First-principles data

crystal; symmetry; case; method; remark; result; experimental value
α-Fe₂O₃; R3̄c, rhombohedral; -; GGA-PBE; -; volume 10 Å³/atom; volume 10.06 Å³/atom (diffraction)
Al1 F6 V1; R3̄, rhombohedral; -; r2SCAN meta-GGA; -; net magnetic moment 0.2 μB/atom; -
MgAu2Ga; Fm-3m; -; GGA-PBE; -; formation energy -0.4 eV/atom; -
Co3 La4 O10; I4/mmm, tetragonal; -; r2SCAN meta-GGA; -; "density 7.21 g/cm³; energy above competing phases 32 meV/atom; cohesive energy 6.13 eV/atom; states at Fermi level 0.28 per eV per atom"; -
Bi1 O3 Sc1; R3c, rhombohedral; -; PBEsol, quasi-harmonic to first order; -; "mean linear thermal expansion at 300 K by PBEsol 7.8 10⁻⁶/K; mean linear thermal expansion from 300 to 1000 K by PBEsol 8.8 10⁻⁶/K; mean Grüneisen parameter at 300 K by PBEsol 0.92"; -
Co1 Rh1 Si2 Sr1; P4/nmm, tetragonal; -; r2SCAN meta-GGA; -; calculated band gap 0.0 eV; -
Ba1 O2 Sr1; P6₃/mmc, hexagonal; -; HSEsol; -; volume 18 Å³/atom; -
B2 Cu2 S5 Zn1; C2, monoclinic; -; HSE06 hybrid DFT; -; calculated band gap 2.1 eV; -
rutile FeF₂; -; element: Fe; r²SCAN+U+V; -; "mean U by linear response in r2SCAN 5.74 eV; mean V to the ligands by linear response in r2SCAN 1.05 eV"; -
Al1 Ge3 K1 O8; P3̄m1, trigonal; -; r²SCAN+rVV10; -; net magnetic moment 0.0 μB/atom; -
CsV3Bi4Se; P6/mmm; -; r2SCAN meta-GGA; the magnetic order is undecided; lead of parallel spins over the best other order -158 meV per magnetic atom; -
Cd1 O6 Pb1 Ti2; R3̄, rhombohedral; -; r2SCAN meta-GGA; -; "density 6.01 g/cm³; cohesive energy 5.56 eV/atom"; -
Au2 Ba1; Fm3̄m, cubic; -; r²SCAN+rVV10; -; formation energy -0.3 eV/atom; -
Cl2 Eu2 O7 Ta2; C2/m, monoclinic; -; the Hubbard-I limit (on PBEsol, with multiplets scaled to measurement); -; "charge-transfer energy from the filled bands to the 4f shell 2.9 eV; valence of the lanthanide in the Hubbard-I limit 3"; -
Ba2EuO2I2; I4/mmm; -; r²SCAN+rVV10; -; formation energy -2.6 eV/atom; -
As1 Au1 Cs1 Se3; C2/m, monoclinic; -; r²SCAN+rVV10; -; volume 31 Å³/atom; -
Ir2 Mg1 O6; C2/m, monoclinic; -; r2SCAN meta-GGA; -; "largest atomic moment 0.70 μB; magnetisation 0.00 T; lead of parallel spins over the best other order -43 meV per magnetic atom"; -
Ca3 La2 N6 Ta2; I4/mmm, tetragonal; -; r2SCAN meta-GGA; -; formation energy -1.3 eV/atom; -
Au2 Cl6 Lu1 Na1; P1̄, triclinic; -; r2SCAN meta-GGA; -; "density 4.92 g/cm³; energy above competing phases 78 meV/atom; cohesive energy 3.50 eV/atom"; -
Li2 O3 Si1; Cc, monoclinic; -; HSE06 hybrid DFT; -; formation energy -2.6 eV/atom; Li2 O3 Si1 (Cmc21): formation enthalpy -1648.1 kJ/mol, or -2.8469 eV/atom (298 K)
Ca3 O8 P2; R3̄m, rhombohedral; -; r²SCANh; -; net magnetic moment 0.0 μB/atom; -
Fe3 P1 Ti1; P4/nmm, tetragonal; -; r²SCAN+rVV10; -; volume 13 Å³/atom; -
Hf2Os3IrGe2; P-4m2; -; r2SCAN meta-GGA; -; "density 16.91 g/cm³; energy above competing phases 262 meV/atom; cohesive energy 6.82 eV/atom; states at Fermi level 0.33 per eV per atom"; -
dreyerite (BiVO₄); -; -; GGA-PBE; -; net magnetic moment 0.0 μB/atom; -